DFT results

| Compound | Symmetry | Case | Theory | Volume [Å³ per atom] | experimental value |
|---|---|---|---|---|---|
| CsLa₂CuSe₄ | Cmcm | - | r2SCAN+rVV10 | 30 | volume 29.83 Å³/atom (diffraction) |
| SrB2O4 | Pbcn | - | r2SCAN+rVV10 | 12 | volume 12.26 Å³/atom (293 K, diffraction) |
| CaCrB₄ | Cmmm | - | DFT (r2SCAN) | 10 | - |
| Sr6Si2O9Te | Fm-3m | - | hybrid DFT (HSE06) | 18 | - |
| Mo₇Si₁₆AsO₄₈ | P2 | - | r2SCAN+U | 12 | - |
| MnIr₃PtGa₃ | I4₁/amd | - | DFT (r2SCAN) | 14 | - |
| Ti20SbS36 | P-3m1 | - | DFT (r2SCAN) | 20 | - |
| TaAgAu | P4/nmm | - | DFT (r2SCAN) | 18 | - |
| Hf₃C₂Bi₂ | R3̄m | - | DFT (r2SCAN) | 20 | - |
| Sc₃Rh₂Pt₇ | P4/mmm | - | DFT (r2SCAN) | 16 | - |
| GeNb₃S₆ | P6₃/mcm | - | DFT (r2SCAN) | 20 | volume 19.47 Å³/atom (diffraction) |
| BaCe(O₂)₃ | Pm3̄ | - | DFT (r2SCAN) | 13 | - |
| Zr₉C₂N₄ | P3̄c1 | - | DFT (r2SCAN) | 15 | - |
| Cu₁₅Sn₁₆Br | R3̄m | - | r2SCAN+rVV10 | 19 | - |
| Ag₂ZnF₄ | Pbca | - | DFT (r2SCAN) | 13 | - |
| Zn₁₅SnP₈N₂₄ | P1 | - | r2SCANh | 11 | - |
| LaW2O7 | I4/mmm | - | DFT (r2SCAN) | 13 | - |
| K₂FeTiO₄ | Pca2₁ | - | r2SCAN+U | 16 | - |
| K₂La(NO₃)₅·2H₂O | Fdd2 | - | DFT (r2SCAN) | 13 | - |
| Ba₂RuO₃ | Immm | - | DFT (r2SCAN) | 18 | - |
| CaGd2BeAl2Si2O12 | I41/acd | - | hybrid DFT (HSE06) | 10 | - |
| ScZrBi2 | R-3m | - | r2SCAN+rVV10 | 26 | - |
| Au₂In₂₂ZrGe₈S₄₄ | P1̄ | nonmagnetic calculation | r2SCANh | 24 | - |
| Ti2TaP6TeO24 | R3 | - | r2SCANh | 13 | - |
| Cd₁₆PdTe₁₅ | I4̄3m | - | DFT (r2SCAN) | 35 | - |
| CsZr₉Se₁₂ | P6̄2m | nonmagnetic calculation | DFT (r2SCAN) | 26 | - |
| SrHf12S8 | P2/m | - | DFT (r2SCAN) | 21 | - |
| Ag₂MnSiO₄ | Pmn2₁ | - | r2SCAN+rVV10 | 13 | - |
| YHf2N4 | I-42d | - | DFT (r2SCAN) | 12 | - |
| ordered Zn₃Ga₅.₅Al₁.₅Ge₃N₁₃ | P3 | - | DFT (r2SCAN) | 11 | - |
| Ca₉In₃O₂ | C2/m | - | DFT (r2SCAN) | 26 | - |
| Ca₃CoO₄ | I4̄3m | - | DFT (r2SCAN) | 13 | - |